Simulation summary

With r²SCAN+rVV10, we obtain for TiMoS2Te2 (P-6m2) (remark: without LO-TO splitting) a highest optical phonon frequency at Γ of 366 cm-1.
With B1WC, we obtain for Al1 Ga2 In1 P4 (Pmm2) a calculated band gap of 2.21 eV.
Calculations on Hf3 Zn1 (Pm-3m) with HSE yield a polycrystalline shear modulus in the Voigt-Reuss-Hill approximation of 49.69 GPa, a polycrystalline Young's modulus (Hill) of 128.3 GPa, a c11 of 167.0 GPa, a c12 of 69.65 GPa, a c44 of 50.40 GPa and a Poisson's ratio νH in the Hill approximation of 0.291.
With PBEsol+D3(BJ), we obtain for Zn2C (P63/mmc) a formation enthalpy of 1.02 eV/atom.
Calculations on Zn2Hg2SeTe3 (Pmm2) with LDA yield a formation enthalpy of -0.28 eV/atom.
Calculations on FeGe2 (I4/mcm) (+2.4% biaxial strain in the (110) plane) with GGA-PBEsol yield an electronic density of states near the Fermi level (within about 0.2 eV) of 0.536 states/eV per atom, a degree of spin polarisation around EF of -22.27 %, a highest spin magnetic moment among all atomic sites of 1.242 μB, a strain-induced change in total energy of 14.93 meV atom⁻¹ and a mean in-plane stress (negative in compression) of 6.788 GPa. Experiment gives unstrained FeGe2 (I4/mcm) an ordered moment of 1 μB (for Fe, 4.2 K, approximate).
Calculations on Ni3 W4 (P6/mmm) with SCAN yield a calculated band gap of 0.00 eV.
Calculations on Al1 Fe2 Ni2 (R-3m) with GGA-PBEsol yield an average volume per atom of 11.2 Å^3/atom.
Calculations on Ru3AgCu2 (P4/mmm) with HSE yield a lowest q = 0 optical phonon frequency ν_opt (minus sign if imaginary) of 69.99 cm-1.
Calculations on Cd1 Cs2 Ge1 S4 (I-4) with GGA-PBEsol yield a harmonic mean of the directional hole effective masses of 1.588 mₑ, a polycrystalline shear modulus in the Voigt-Reuss-Hill approximation of 10.32 GPa, a polycrystalline Young's modulus (Hill) of 27.53 GPa, a c11 of 59.71 GPa and a c12 of 25.98 GPa.
Calculations on As1 Te3 Y4 (Cmmm) with HSE03 yield a calculated band gap of 0.00 eV.
With r²SCAN, we obtain for Ni1 Pt2 Ru1 (Fm-3m) a magnetization M of 0.71 μ_B/atom.
With HSE, we obtain for In4Sn4BiSb3 (P-43m) a calculated band gap of 0.00 eV.
Calculations on Ca1 Li1 P1 (P6_3/mmc) with HSE yield a formation enthalpy of -1.10 eV/atom.
Calculations on Cd2 P3 Sb1 Sn2 (C2) (under biaxial strain of +4.5% in the (010) plane) with PET-OMat-S (machine-learned potential) yield a strain-induced change in total energy of 22.24 meV atom⁻¹ and a mean in-plane stress (negative in compression) of 2.611 GPa.
With HISS, we obtain for Al1 Ga1 Hg1 S3 Se1 (P1) (under biaxial strain of -2% in the (010) plane) a calculated min. direct gap of 2.974 eV.
Calculations on Al2 As3 B3 Sb2 (Imm2) (at p = 4 GPa) with r²SCAN yield a distance from Al to its farthest first-shell neighbor of 2.547 angstrom and a volumetric strain of -4.032 %.
Calculations on Ba3 La1 O4 (I4/mmm) with GGA-PBEsol yield an average volume per atom of 19.4 Å^3/atom.
Calculations on Li1 Zn3 Zr4 (P4/mmm) with HSE yield a calculated band gap of 0.00 eV.
Calculations on Al3 As1 N2 (P3m1) (same cell size and shape as Ga3N2As) with MACE-MPA-0 (machine-learned potential) yield a lowest q = 0 optical phonon frequency ν_opt (minus sign if imaginary) of 53.87 cm-1.
With HSE, we obtain for K2 O3 Zr1 (Cmmm) a calculated min. direct gap of 3.982 eV.
With SCAN+rVV10, we obtain for As1 N1 O1 Th2 (P3m1) (under biaxial strain of +1% in the (0001) plane) an average volume per atom of 20.0 Å^3/atom.
Calculations on ordered CdS0.5Se0.5 (I4_1/amd) (under biaxial strain of -1.5% in the (001) plane) with HSE yield an average volume per atom of 21.3 Å^3/atom.
Calculations on Lu1 Pd2 Sn1 (Fm-3m) (same cell size and shape as ScPd2Sn) with GGA-PBEsol yield a resistivity ρ at 300 K of 36.9 μΩ-cm. In experiments on unstrained Lu1 Pd2 Sn1 (Fm-3m), the resistivity is 64.4 μΩ cm (polycrystal, 300 K, ac van der Pauw four-probe).
With GGA-PBEsol, we obtain for YTi2TaO8 (I-4m2) a lowest q = 0 optical phonon frequency ν_opt (minus sign if imaginary) of 100.0 cm-1, a mean high-frequency relative permittivity of 5.216, a long-wavelength refractive index n∞ averaged over polarisation directions of 2.284 and an extraordinary minus ordinary refractive index of 0.220.
With r²SCAN, we obtain for Ca2MgN2 (Cc) an εs of 15.9.
With HSE06+BSE, we obtain for ordered Ge0.5Si0.5O2 (Cmmm) a refractive index at 589 nm including excitonic effects of 1.885.
With r²SCAN, we obtain for LiAg3TiSe3S (R3m) a formation enthalpy of -0.74 eV/atom.
With r²SCAN, we obtain for HfTi3 (Cmcm) a density ρ of 7.186 g/cm3, a mean NN distance of 2.931 angstrom, a unit-cell edge length a of 6.026 angstrom, a lattice parameter b of 10.41 angstrom, a lattice constant c of 4.746 angstrom and an avg. NN distance at the Hf site (12 neighbors) of 2.984 angstrom.
With r²SCAN, we obtain for Ba1 O2 Sn1 (Pmmn) a harmonic mean of the directional hole effective masses of 1.780 mₑ.
With TASK, we obtain for Se1 Si1 (Cmc2_1) a calculated band gap of 0.86 eV.
Calculations on Ge1 P2 (Pa-3) with LDA yield a lowest q = 0 optical phonon frequency ν_opt (minus sign if imaginary) of 90.83 cm-1.